| Crystal | Symmetry | Case | Functional | Remark | Calculated E$_{g}$ [eV] | measured |
|---|---|---|---|---|---|---|
| Ga$_{3}$InO$_{6}$ | R3 | - | HSE06@PBE | - | 3.78 | (In0.25Ga0.75)2O3 (alloy): band gap 4.55 eV (PLD film) |
| PbZnO2 | P4/nmm | +3% biaxial strain in the (001) plane, other dimensions held | PBE+D3(BJ) | - | 0.34 | - |
| ZrSnSr$_{2}$O$_{6}$ | Pmm2 | at p = 12 GPa | revTPSS | - | 3.68 | - |
| rock salt MgS | Fm$\bar{3}$m | +2% equibiaxial strain in (001), other strain components zero | GW (G₀W₀@PBEsol) | - | 4.02 | - |
| MgCdSSe | P3m1 | - | AM05 | - | 1.55 | - |
| SbNbO$_{4}$ | P$\bar{1}$ | - | PBEsol | doubtful: it relaxed to a cell whose proportions differ from the given one's by over 8% | 2.09 | SbNbO4 (Pna21): band gap 3.1 eV (powder) |
| Zr$_{3}$HfSe$_{8}$ | P$\bar{3}$m1 | under biaxial strain of +1.6% in the (0001) plane | HSE06+D3(BJ)-ATM | doubtful: the step to a band edge, which was taken from another method's bands, may not hold here | 0.74 | - |
| SnSe$_{2}$ | - | two-dimensional (2D) nanosheet, uniaxial strain ε$_{yy}$ = -1.2%, y in-plane and ⊥ shortest lattice vector | HSE06@PBE | - | 1.29 | - |
| InAlAs$_{2}$ | P$\bar{3}$m1 | - | rVV10 | - | 0.00 | - |
| Sn$_{2}$NiCo | Pnnm | - | PBEsol | - | 0.00 | - |
| 2H-SiC | P63mc | +1% biaxial strain in the (0001) plane, other dimensions held | LDA | - | 2.25 | unstrained SiC (2H, P63mc): band gap 3.33 eV (indirect) |
| InSe | - | sheet, -0.8% uniaxial strain in its plane, at right angles to a shortest lattice vector | r2SCAN | - | 1.81 | - |
| CaF2-type CoSi$_{2}$ | - | applied [001]–[110] shear of +1.5% | PBEsol | - | 0.00 | - |
| InScN$_{2}$ | P$\bar{3}$m1 | - | rSCAN | - | 1.11 | - |
| Li$_{4}$GeO$_{4}$ | Cmcm | - | WC | - | 4.23 | - |
| TiAl$_{2}$SrO$_{6}$ | I$\bar{4}$2m | - | PBEsol | - | 1.40 | - |
| Si$_{2}$N$_{2}$O | Cmc2$_{1}$ | uniaxial strain ε = +0.5% along [001] | HSE06@PBE | - | 6.36 | - |
| MgZn2O3 | P-3m1 | +4.5% biaxial strain in the (0001) plane, other dimensions held | GW (G₀W₀@PBE) | - | 2.77 | MgZn2O3 (alloy, P63mc): band gap 3.99 eV (film, optical transmission) |
| GaAlO$_{3}$ | R3c | - | PBEsol | - | 3.87 | GaAlO3 (alloy, R-3c): band gap 6.45 eV (film, XPS energy-loss onset) |
| Au5HCl4 | I4/mmm | - | B3LYP | - | 1.23 | - |
| ZrHf$_{3}$O$_{8}$ | Pmm2 | under biaxial strain of +3% in the (010) plane | r²SCAN+rVV10 | - | 4.93 | - |
| NbTaO$_{5}$ | P2$_{1}$/m | +1.6% equibiaxial strain in (001), other strain components zero | HSE06@PBE | - | 4.17 | - |
| FePS3 | C2/m | +1.5% biaxial strain in the (001) plane | rVV10 | - | 0.00 | - |
| HfZr3O8 | Pmm2 | +2% biaxial strain in the (100) plane | PBEsol | - | 4.07 | - |
| Ti$_{4}$C$_{3}$N | R$\bar{3}$m | - | rSCAN | - | 0.00 | - |
| Ga2NP | P3m1 | -1.2% uniaxial strain along [0001] | WC | - | 0.00 | - |
| Sn6SSe3Te2 | C2/m | +2.4% biaxial strain in the (001) plane, other dimensions held | r2SCAN | - | 0.00 | - |
| CdCl$_{2}$ | R$\bar{3}$m | under biaxial strain of +2% in the (0001) plane | GW (G₀W₀@PBE) | - | 5.16 | unstrained CdCl2 (R-3m): band gap 6.4 eV (single crystal, near-normal-incidence reflectance) |
| W$_{2}$AlAgO$_{8}$ | C2/c | - | PBEsol | - | 1.75 | - |
| Ca2BiNbO6 | I4/m | - | HSE06@PBE | - | 3.32 | - |
| Ruddlesden-Popper PbBa$_{2}$O$_{4}$ | - | - | LDA | - | 1.17 | band gap 1.7 eV (tetragonal, powder) |
| TiSiO$_{4}$ | P2 | +3% equibiaxial strain in (100), other strain components zero | LAK | - | 4.45 | - |